Computed values

According to rev-vdW-DF2, GeSb2Se4 [R3m] has a calculated minimum direct energy gap of 0.425 eV.

Experiment gives bulk PbS0.5Se0.5 (alloy, Fm-3m) a band gap of 0.33 eV (300 K). According to HSE, a (11-20)-oriented surface of Pb2SSe [P3m1] (8.4 Å thick film) has a calculated minimum direct energy gap of 1.562 eV.

According to PBE0+D3(BJ)-ATM, a (11-20)-oriented surface of Li4AgCuSb2 [R3m] (11.5 Å thick film) has a calculated minimum direct energy gap of 1.253 eV.

According to r²SCAN, a sheet of Ge2SiH has a calculated minimum direct energy gap of 1.232 eV.

According to HSE06@PBE, a (010)-oriented surface of InGaAlSb3 [Imm2] (8.9 Å thick film) has a calculated minimum direct energy gap of 1.145 eV.

At the GGA-PBEsol level, a (010)-oriented surface of Ge2N2O [Cmc21] (11.7 Å thick film) shows a calculated minimum direct energy gap of 1.664 eV.

According to PBE0@PBE, a sheet of InGaS2 [P-3m1] (1 layer) has a calculated minimum direct energy gap of 3.672 eV.

Measurements on bulk Ag2GeS3 (Cmc21) find a smallest direct gap of 2.13 eV (powder, UV-vis diffuse reflectance). According to HSE06@PBE, a (010)-oriented surface of Ag2GeS3 [Cmc21] (7.0 Å thick film) has a calculated minimum direct energy gap of 2.371 eV.

When C (Fd-3m) is measured, the smallest direct gap is 7.06 eV (extrapolated to 0 K, by spectroscopic ellipsometry, on type IIa diamond, or 7.14 eV by another analysis of the spectra). At the PBE+D3(BJ) level, a (110)-oriented surface of cubic diamond (carbon) (H-capped slab of thickness 3.8 Å) shows a calculated minimum direct energy gap of 2.750 eV.

According to GGA-PBEsol, the (010) surface of Sn3Ge3SeS2Te3 [Cm] (6.2 Å film) has a calculated minimum direct energy gap of 0.553 eV.

When bulk Bi2Te3 (R-3m) is measured, the smallest direct gap is 0.18 eV. According to LDA (VWN), an isolated sheet of bismuth telluride (Bi2Te3) [R-3m] (1 ML) has a calculated minimum direct energy gap of 1.222 eV.

Experiment gives bulk SnO (P4/nmm) a smallest direct gap of 2.27 eV. At the revTPSS level, an isolated sheet of tin monoxide (SnO) [Pmn21] (2 monolayers) shows a calculated minimum direct energy gap of 2.267 eV.

At the HSE06@PBE level, an isolated sheet of Si4H (Br substituted for the outermost H atoms) shows a calculated minimum direct energy gap of 2.316 eV.

At the PBE+D3(BJ) level, WSTe [R3m] shows a calculated minimum direct energy gap of 1.657 eV.

At the HSE06@PBE level, Mg2CdZn3O6 [P31m] shows a calculated minimum direct energy gap of 2.984 eV.

In the lab, bulk AgGaTe2 (chalcopyrite, I-42d) shows a band gap of 1.32 eV (298 K, direct). At the HSE level, a (110)-oriented surface of chalcopyrite silver gallium telluride (8.9 Å thick film) shows a calculated minimum direct energy gap of 2.115 eV.